zinc blende cadmium oxide(1 1 0), 5.4 Å film; rSCAN; electron affinity χ: 4.73 eV
Bi2Sb2Se3Te3 [Cm], two-dimensional (2D) nanosheet, 1 layer; r2SCAN+rVV10 (remark: doubtful); electron affinity χ: 4.74 eV
ferroelectric sodium nitrite(0 1 0), 10.8 Å film; DFT (LDA); electron affinity χ: 4.51 eV
monoclinic arsenic triselenide [P21/c], two-dimensional (2D) nanosheet, 1 layer; PBE+D3; electron affinity χ: 3.25 eV
wurtzite CdTe [P63mc], (10-10) surface, 8.1 Å film; r2SCAN+D4; electron affinity χ: 3.72 eV [expt.: CdTe (F-43m): electron affinity = 4.28 eV]
chalcopyrite BeSiAs2(1 1 0), 3.8 Å film; LAK; electron affinity χ: 4.24 eV
cubic strontium chloride(1 1 1), 8.0 Å film; PBE+D4; electron affinity χ: 2.02 eV
In2GaSe2S, two-dimensional (2D) nanosheet; DFT (PBEsol) (remark: doubtful); electron affinity χ: 4.50 eV